Simulation summary

Compound	Space group	System	Theory	Remark	Result	experimental value
2H-Si	-	-3% biaxial strain in the (10-10) plane	r2SCAN	-	volume 19 Å³ per atom	unstrained Si (Fd-3m): volume = 20.02 Å³/atom (298 K, diffraction)
ordered Sc₀.₅Al₀.₅N	P-4m2, No. 115	-	PBE	-	calculated bandgap 2.2 eV	-
ordered Cd₀.₅Zn₀.₅S	P-4m2, No. 115	-	PET-OMAD-S (machine-learned potential)	without LO-TO splitting	highest optical phonon frequency at Γ 304 1/cm	-
LaMo₂B₂	I4/mmm, No. 139	-	PBEsol	-	crystal density 7.726 g/cm^3; mean nearest-neighbour distance 2.463 angstrom; unit cell dimension a 3.692 angstrom; cell parameter along the c axis 11.12 angstrom; average of the 4 shortest interatomic distances from the Mo site 2.346 angstrom	-